GGA-PBEsol gives a (11-20)-oriented rhombohedral AgF2H surface (R-3m) (3.7 Å film) an E_surf of 0.17 J m-2. r2SCANh predicts that a neutral Na-site vacancy (site 1 of 5) in triclinic Na4NiTeO6 (P-1) (48-atom cell) has a calculated max. energy gap near E_F of 2.557 eV, a calculated energy gap between occupied and unoccupied states of 0.495 eV, a total spin magnetic moment of the cell of 7 μ_B and a largest local spin magnetic moment μ_spin of 1.690 μ_B. r²SCAN predicts that tetragonal Co4PtAl5 (P4/mmm) has a compression modulus of 200 GPa. optPBE-vdW predicts that SrO (P42/mnm) has a formation enthalpy of -2.83 eV/atom. In the lab, SrO (Fm-3m) shows a formation enthalpy of -592 kJ/mol, or -3.068 eV/atom (298 K, Kubaschewski thermochemical tables). r²SCAN predicts that the (10-10) surface of TiPdIn (P63/mmc) (8.0 Å film) has an E_surf of 1.72 J m-2. BEEF-vdW gives a slab model of the (110) surface of Zr2FeIn (about 9 Å thick (on the ordered crystal's own axes), with Sn for the outermost In) an average DOS within approximately ±0.2 eV of the Fermi level of 0.686 states/eV per atom. TM predicts that a (1 1 0)-oriented tetragonal Ca4Mg surface (I4/m) (6.8 Å film) (remark: doubtful: it includes the strain energy of another functional's geometry) has an E_surf of 0.61 J m-2. HSE predicts that triclinic ordered LaIn0.25Ga0.75O3 (P-1) has a density of 7.166 g/cm³, an average nearest-neighbor distance ⟨d_NN⟩ of 2.071 Å, a length of lattice vector a of 5.560 Å, a length of lattice vector b of 5.633 Å, a c-axis length of 7.928 Å and an average distance from In to its 6 nearest neighbors of 2.133 Å. BLYP gives tetragonal W2CoPt (I4/mmm) an average DOS within approximately ±0.2 eV of the Fermi level of 0.768 states/eV per atom and a Fermi-surface average of v_F of 4.622 10⁵ m/s. r²SCAN gives a neutral Se-site vacancy in triclinic CsHSe (P-1) (36-atom cell, from the pure elements) a defect formation energy of 2.34 eV. HSE gives a (11-20)-oriented rhombohedral La2CoNiO6 surface (R-3) (10.9 Å film) (remark: doubtful: it includes the strain energy of another functional's geometry) an E_surf of 1.16 J m-2. r²SCAN predicts that Tl substituting for Hg in Mg3HgSe4 (P-43m) (1 in 4) has a total spin magnetic moment of the cell of 0.926 μ_B and a largest local spin magnetic moment μ_spin of 0.185 μ_B. LDA gives a (0 1 0)-oriented monoclinic ordered Cd0.75Hg0.25S0.75Se0.25 surface (Cm) (8.4 Å film) an ionization energy of 5.97 eV. PET-OMat-S (machine-learned potential) gives monoclinic Na2ZnPH (P21/m) a formation enthalpy of -0.34 eV/atom. r2SCAN+SOC gives the (110) surface of Y4HfN5 (I4/m) (10.7 Å film) a WF of 1.83 eV. r2SCANh predicts that triclinic KAgReBr3Cl3 (P1) has a largest local spin magnetic moment μ_spin of 2.581 μ_B. rVV10 gives a free-standing 2D crystal of rhombohedral InNbO3 (R-3) (4 layers) a cleaving energy of 0.36 J m-2. HSE predicts that orthorhombic ZnGaNO (Pca21) has a calculated max. energy gap near E_F of 2.647 eV and a calculated energy gap between occupied and unoccupied states of 2.647 eV. HSE gives a (0 1 0)-oriented orthorhombic Ag2TlAsS4 surface (I222) (16.9 Å film) (remark: doubtful) an E_surf of 0.13 J m-2. HSE gives a (1 0 1)-oriented tetragonal YFeB surface (P4/nmm) (12.7 Å film) an average DOS within approximately ±0.2 eV of the Fermi level of 0.302 states/eV per atom, a spin polarisation in the vicinity of the Fermi level of -15.19 % and a largest local spin magnetic moment μ_spin of 2.347 μ_B. GGA-PBEsol predicts that a Ga substitutional on Co in cubic TiCo (Pm-3m) (1 in 16) has an average DOS within approximately ±0.4 eV of the Fermi level of 1.123 states/eV per atom, a spin polarisation in the vicinity of the Fermi level of 10.91 %, a total spin magnetic moment of the cell of 11.49 μ_B and a largest local spin magnetic moment μ_spin of 0.905 μ_B. r²SCAN gives an I substitutional on Te in orthorhombic MgPd7Te2 (Fmmm) (1 in 6) a substitution energy of 1.04 eV. r²SCAN predicts that a Pd substitutional on Co (8-fold site) in monoclinic Ru3Co3Ni2Al4 (P2/m) (11.1% Pd) has an average DOS within approximately ±0.4 eV of the Fermi level of 0.759 states/eV per atom, a spin polarisation in the vicinity of the Fermi level of -13.25 %, a total spin magnetic moment of the cell of 9.985 μ_B and a largest local spin magnetic moment μ_spin of 1.389 μ_B. r²SCAN predicts that Cs2CoSeSF (P3m1) has an average volume per atom of 23.3 Å³/atom. r²SCAN gives trigonal Nb6C5N (P-31m) a length of lattice vector a of 5.356 Å and a c-axis length of 5.366 Å. GGA-PBEsol predicts that Si substituting for Ga in Sr2Au3Ga (Pmm2) (1 in 4) has an average DOS within approximately ±0.4 eV of the Fermi level of 0.496 states/eV per atom. r2SCAN-L gives Br substituting for Se (site 3 of 3) in Sc5TeSe5 (P-1) (1 in 15) (remark: doubtful: it includes the strain energy of another functional's geometry) a substitution energy of 0.78 eV. HSEsol gives a (1 0 0)-oriented tetragonal In2BSb3 surface (I-4m2) (6.4 Å film) a calculated bandgap of 0.00 eV. HSE gives a neutral Ca antisite on the Zn site (7-fold site) in trigonal Ca2Zn6Si3 (P31m) (33-atom cell) an average DOS within approximately ±0.4 eV of the Fermi level of 0.182 states/eV per atom. HSE predicts that neutral O at an interstitial site in trigonal ordered Cd0.875Zn0.125Se0.625Te0.375 (P3m1) (48-atom cell) has a maximum atomic displacement in the host lattice of 0.618 Å. r2SCAN-L gives a Hg substitutional on Ga in hexagonal SrPtGa (P63/mmc) (1 in 8) (remark: doubtful: it includes the strain energy of another functional's geometry) a substitution energy of 0.64 eV. GAM gives Li2Cd2Ti (P4/m) (remark: doubtful) an average volume per atom of 19.3 Å³/atom.